DFT results

Calculations on TiS₂ (#136) with GGA-PBEsol yield a V/N of 18.9 A^3/atom. In the lab, TiS2 (C2/m) shows a volume of 39.12 Å³/atom (diffraction).
With GGA-PBEsol, we obtain for TlCdRhCl₆ (#149) a V/N of 27.5 A^3/atom.
Calculations on ScCu2Au2Sn (Imm2) with LDA yield a V/N of 16.4 A^3/atom.
With HSEsol+SOC, we obtain for Pb₃Ge₅ (#38) (+1.5% isotropic strain within the (010) plane) a V/N of 29.0 A^3/atom.
With GGA-PBEsol, we obtain for RbK₂ReO₄ (#82) (-0.8% isotropic strain within the (001) plane) a V/N of 19.1 A^3/atom.
With LDA, we obtain for ScAlSi (#139) a V/N of 16.4 A^3/atom.
With PET-OMAD-S+D3(BJ) (machine-learned potential), we obtain for Mg3AlGaSe6 (R3m) (+3% uniaxial strain along [1-100]) a V/N of 23.6 A^3/atom.
With vdW-DF3-opt2, we obtain for CsRbV2N4 (F-43m) a V/N of 17.8 A^3/atom.
Calculations on K₂HfTaO₆ (#225) with MS2 yield a V/N of 13.4 A^3/atom.
With HSE06, we obtain for MgTiCuZn (#216) (at 15 gigapascals) a V/N of 13.6 A^3/atom.
Calculations on MgZn₅O₆ (#164) (at 6 gigapascals) with rigid-ion Morse (force field) yield a V/N of 8.9 A^3/atom.
Calculations on CaO with PET-OMAD-S (machine-learned potential) yield a V/N of 13.5 A^3/atom. Experiment gives CaO (Fm-3m) a volume of 13.95 Å³/atom (298 K, diffraction).
With r²SCAN, we obtain for ordered Sn₀.₁₂₅Si₀.₈₇₅ (#146) a V/N of 19.7 A^3/atom.
With r²SCAN+D3(BJ), we obtain for CsRb5Cl2Br4 (C2/m) a V/N of 39.8 A^3/atom.
With r²SCAN+D3(BJ), we obtain for CuGa₃P₂Te₂ (#115) a V/N of 23.3 A^3/atom.
Calculations on VTaP2 (P-3m1) with HSEsol yield a V/N of 14.0 A^3/atom.
Calculations on LaBiCu₂O₂Te₂ (#99) with HSE06 yield a V/N of 20.0 A^3/atom.
Calculations on ZrV4W (F-43m) (at 9 GPa) with HISS yield a V/N of 14.3 A^3/atom.
Calculations on ZrNb₂N₃ (#129) with PET-OMat-S (machine-learned potential) yield a V/N of 11.5 A^3/atom.
Calculations on BTe (R-3m) with rev-vdW-DF2 yield a V/N of 20.9 A^3/atom.
With LDA, we obtain for RbTlIn₂Cl₄ (#10) (+2.4% isotropic strain within the (010) plane) a V/N of 31.1 A^3/atom.
Calculations on CaPdGa2Ge (I4mm) with GGA-PBEsol yield a V/N of 18.8 A^3/atom.
Calculations on ZrNbC (R3m) with GGA-PBEsol yield a V/N of 15.2 A^3/atom.
With PET-OMat-S (machine-learned potential), we obtain for PtCoO₂ delafossite (at 5 gigapascals) a V/N of 10.2 A^3/atom.
Calculations on MgZn₂Sb₂ (#164) with HSE06 yield a V/N of 23.6 A^3/atom.
With PET-OMAD-S (machine-learned potential), we obtain for Sc₃In₂YN₆ (#164) a V/N of 12.1 A^3/atom.
Calculations on TaCu2Al (P4/mmm) with r²SCAN yield a V/N of 14.0 A^3/atom.
With HSE06, we obtain for Ga2AlBSb4 (P3m1) (+2% biaxial strain in the (0001) plane) a V/N of 27.0 A^3/atom.
Calculations on Cs2OsO2F4 (C2/m) (-2.4% uniaxial strain along [001]) with SevenNet-l3i5 (machine-learned potential) yield a V/N of 19.8 A^3/atom.
With r²SCAN, we obtain for CoIr₃Sb₄Te₄ (#146) a V/N of 21.9 A^3/atom.
Calculations on InAl₃AsBi₃ (#38) with GGA-PBEsol yield a V/N of 30.9 A^3/atom.
Calculations on Ag₂Cu₃ (#12) with SG4 yield a V/N of 13.6 A^3/atom.